[SevenNet-0+D3(BJ) (machine-learned potential)] In2ScAlO6 in C2/m: formation energy from the elements = -2.4 eV atom⁻¹
[GFN1-xTB (tight binding)] monoclinic ordered Hf0.25Ti0.75Se2 in No. 12 (remark: doubtful: it relaxed to a cell whose proportions differ from the given one's by over 8%): volume per atom = 20 A^3/atom
[GGA-PBEsol] rhombohedral Rb2K2CdBi2 in No. 166: formation energy from the elements = -0.3 eV atom⁻¹
[BEEF-vdW] trigonal SrTiP2O8 in No. 164: volume per atom = 14 A^3/atom [measured: SrTiP2O8 (C2/c): volume 12.90 Å³/atom (293 K, diffraction)]